First-principles data

formula & symmetry & system & functional & result & measured \\
\hline
aluminum diboride & P6/mmm, No. 191 & (0001) in-plane biaxial strain of -3% & DFT-PBE & lowest Γ-point phonon frequency excluding acoustic modes (imaginary reported as negative) 323.1 cm^-1 & - \\
ScCuSTe & Pmm2, No. 25 & - & DFT-r2SCAN & lowest Γ-point phonon frequency excluding acoustic modes (imaginary reported as negative) 74.52 cm^-1 & - \\
GaAl$_{2}$As$_{3}$ & I$\bar{4}$m2, No. 119 & - & GFN1-xTB (tight binding) & lowest Γ-point phonon frequency excluding acoustic modes (imaginary reported as negative) 59.28 cm^-1 & - \\
TiZrCN & P4/mmm, No. 123 & ε_[100] = +3%, uniaxial & DFT-r2SCAN & lowest Γ-point phonon frequency excluding acoustic modes (imaginary reported as negative) 205.3 cm^-1 & - \\
ScF3 & R-3c & on the lattice of InF3 & DFT-PBE & lowest Γ-point phonon frequency excluding acoustic modes (imaginary reported as negative) 62.33 cm^-1; average ε$_{∞}$ 2.275; direction-averaged n(0) 1.508; birefringence Δn (n$_{e}$ − n$_{o}$) 0.029 & unstrained ScF3 (Pm-3m): refractive index 1.401 (at 589 nm) \\
BST50 & Cm, No. 8 & (001) in-plane biaxial strain of +2% & MACE-MPA-0+D3(BJ) (machine-learned potential) & lowest Γ-point phonon frequency excluding acoustic modes (imaginary reported as negative) 89.66 cm^-1 & - \\
Ti$_{2}$NiAl$_{3}$ & Pmm2, No. 25 & - & EAM (force field) & lowest Γ-point phonon frequency excluding acoustic modes (imaginary reported as negative) 80.34 cm^-1 & - \\
delafossite copper aluminum oxide & R$\bar{3}$m, No. 166 & (0001) in-plane biaxial strain of -0.8% & DFT-PBEsol & lowest Γ-point phonon frequency excluding acoustic modes (imaginary reported as negative) 150.8 cm^-1; average ε$_{∞}$ 5.708; direction-averaged n(0) 2.389; birefringence Δn (n$_{e}$ − n$_{o}$) -0.354 & unstrained CuAlO2 (R-3m): electronic permittivity 3.6 (single crystal, along c, refractive index from interference fringes) \\
Ca$_{2}$OTe & R$\bar{3}$m, No. 166 & - & SevenNet-0 (machine-learned potential) & lowest Γ-point phonon frequency excluding acoustic modes (imaginary reported as negative) 74.88 cm^-1 & - \\
TaNbC$_{2}$ & P$\bar{6}$m2, No. 187 & - & PET-MAD-S 1.6 (machine-learned potential) & lowest Γ-point phonon frequency excluding acoustic modes (imaginary reported as negative) 188.5 cm^-1 & - \\
Zn4TeSe3 & P-43m & at 4 GPa & DFT-PBE & lowest Γ-point phonon frequency excluding acoustic modes (imaginary reported as negative) 60.01 cm^-1; birefringence Δn (n$_{e}$ − n$_{o}$) 0.000 & - \\
cesium hexachloropalladate(IV) & Fm$\bar{3}$m, No. 225 & - & PET-MAD-S 1.6+D3(BJ) (machine-learned potential) & lowest Γ-point phonon frequency excluding acoustic modes (imaginary reported as negative) 71.35 cm^-1 & - \\
Ba$_{2}$LaNbO$_{6}$ & C2/m, No. 12 & (001) in-plane biaxial strain of -2.4% & PET-OMAD-S (machine-learned potential) & lowest Γ-point phonon frequency excluding acoustic modes (imaginary reported as negative) 102.3 cm^-1 & - \\
GaAlP2 & Cm & +1.6% biaxial strain in the (001) plane, other dimensions held & DFT-PBEsol & lowest Γ-point phonon frequency excluding acoustic modes (imaginary reported as negative) 85.93 cm^-1; average ε$_{∞}$ 9.585; direction-averaged n(0) 3.096 & - \\
Zr$_{3}$Sn & Fm$\bar{3}$m, No. 225 & with the lattice vectors of Ti$_{3}$Sn & DFT-PBE & lowest Γ-point phonon frequency excluding acoustic modes (imaginary reported as negative) 164.3 cm^-1 & - \\
GaAl$_{2}$Sb$_{3}$ & P3m1, No. 156 & - & DFT-PBE & lowest Γ-point phonon frequency excluding acoustic modes (imaginary reported as negative) 47.81 cm^-1 & - \\
HfGeSi2O8 & Pmmm & - & SevenNet-0 (machine-learned potential) & lowest Γ-point phonon frequency excluding acoustic modes (imaginary reported as negative) -88.22 cm^-1 & - \\
PbGa$_{5}$P$_{4}$ & R3m, No. 160 & - & SevenNet-0 (machine-learned potential) & lowest Γ-point phonon frequency excluding acoustic modes (imaginary reported as negative) 21.07 cm^-1 & - \\
GaAl$_{3}$O$_{6}$ & R3, No. 146 & - & DFT-PBEsol & lowest Γ-point phonon frequency excluding acoustic modes (imaginary reported as negative) 213.6 cm^-1; average ε$_{∞}$ 3.519; direction-averaged n(0) 1.876; birefringence Δn (n$_{e}$ − n$_{o}$) -0.017 & - \\
Ag$_{2}$CuSn & P3m1, No. 156 & - & SevenNet-0 (machine-learned potential) & lowest Γ-point phonon frequency excluding acoustic modes (imaginary reported as negative) 40.25 cm^-1 & - \\
WSiC2 & P63mc & - & PET-OMat-S (machine-learned potential) & lowest Γ-point phonon frequency excluding acoustic modes (imaginary reported as negative) 57.04 cm^-1 & - \\
Ta2Nb3C5 & R-3m & - & PET-MAD-S 1.6 (machine-learned potential) & lowest Γ-point phonon frequency excluding acoustic modes (imaginary reported as negative) 75.78 cm^-1 & - \\
litharge (lead(II) oxide) & - & - & DFT (LDA) & lowest Γ-point phonon frequency excluding acoustic modes (imaginary reported as negative) 87.09 cm^-1 & - \\
CsGeI3 & R3m & +1% biaxial strain in the (11-20) plane, other dimensions held & DFT-PBEsol & lowest Γ-point phonon frequency excluding acoustic modes (imaginary reported as negative) 18.75 cm^-1 & - \\
Sn$_{2}$GeSi$_{5}$ & Pm, No. 6 & - & GFN1-xTB (tight binding) & lowest Γ-point phonon frequency excluding acoustic modes (imaginary reported as negative) 26.23 cm^-1 & - \\
CoAgSi$_{2}$ & Pmn2$_{1}$, No. 31 & - & MACE-MPA-0 (machine-learned potential) & lowest Γ-point phonon frequency excluding acoustic modes (imaginary reported as negative) 55.23 cm^-1 & - \\
NiAs-type zirconium monotelluride & P6$_{3}$/mmc, No. 194 & - & DFT-r2SCAN & lowest Γ-point phonon frequency excluding acoustic modes (imaginary reported as negative) 126.0 cm^-1 & - \\
BiSb$_{3}$SeTe$_{5}$ & - & sheet & DFT-PBEsol & lowest Γ-point phonon frequency excluding acoustic modes (imaginary reported as negative) 33.72 cm^-1 & - \\
Pb2Zn2SeTe3 & R3m & - & PET-OMAD-S (machine-learned potential) & lowest Γ-point phonon frequency excluding acoustic modes (imaginary reported as negative) -25.44 cm^-1 & - \\
WSiGe & P3$_{2}$12, No. 153 & ε_[0001] = +1.5%, uniaxial & MACE-MPA-0 (machine-learned potential) & lowest Γ-point phonon frequency excluding acoustic modes (imaginary reported as negative) 102.4 cm^-1 & - \\
LiCa$_{2}$LaTi$_{4}$O$_{12}$ & I4/mmm, No. 139 & - & SevenNet-l3i5 (machine-learned potential) & lowest Γ-point phonon frequency excluding acoustic modes (imaginary reported as negative) -186.2 cm^-1 & - \\
TaVC$_{2}$ & P4/mmm, No. 123 & - & DFT-PBE & lowest Γ-point phonon frequency excluding acoustic modes (imaginary reported as negative) 196.9 cm^-1 & - \\